We ran rVV10 on AlB4N4P [R3m] (+3.6% shear strain between [11-20] and [1-100]) and found that its theoretical VBM–CBM gap is 0.0 eV.

When Al₃GaN₂P₂ [P3m1] (+4.5% biaxial strain in the (0001) plane) is calculated with PBEsol, the theoretical VBM–CBM gap is 0.0 eV.

When MoNb₃S₈ [R3m] (-3% biaxial strain in the (0001) plane) is calculated with HSE06+D3(BJ), the theoretical VBM–CBM gap is 0.0 eV.

We ran HSE06 on Mg3BN3 [P4/mmm] (+1% uniaxial strain along [001]) and found that its theoretical VBM–CBM gap is 1.4 eV.

We ran TASK on LaOBr (lanthanum oxybromide) [P4/nmm] and found that its theoretical VBM–CBM gap is 5.2 eV. Experiment gives LaOBr (P4/nmm) an optical gap of 5.35 eV (powder, diffuse reflectance edge).

When Mo3IrRuAl3 [P3m1] is calculated with HSE06, the theoretical VBM–CBM gap is 0.0 eV.

We ran WC on CdAg₂SiSe₄ [Pmn2₁] and found that its theoretical VBM–CBM gap is 0.3 eV.

We ran r2SCAN on AuRhRu₂Ba₂B₄ [C222] and found that its theoretical VBM–CBM gap is 0.0 eV.

We ran HSEsol on Hf₂Si (dihafnium silicide) [I4/mcm] (+2.4% biaxial strain in the (001) plane, other dimensions held) and found that its theoretical VBM–CBM gap is 0.0 eV.

When chalcopyrite copper indium sulfide (at 4.5 GPa) is calculated with MS0, the theoretical VBM–CBM gap is 0.5 eV. As measured, CuInS2 (chalcopyrite, I-42d) at ambient pressure has a band gap of 1.55 eV (direct).

We ran HSE06 on Nb₄C₃N [Cmmm] (on the lattice of Hf4C3N) and found that its theoretical VBM–CBM gap is 0.0 eV.

We ran HSE06 on In₃RhMg₂ [R3̄m] and found that its theoretical VBM–CBM gap is 0.0 eV.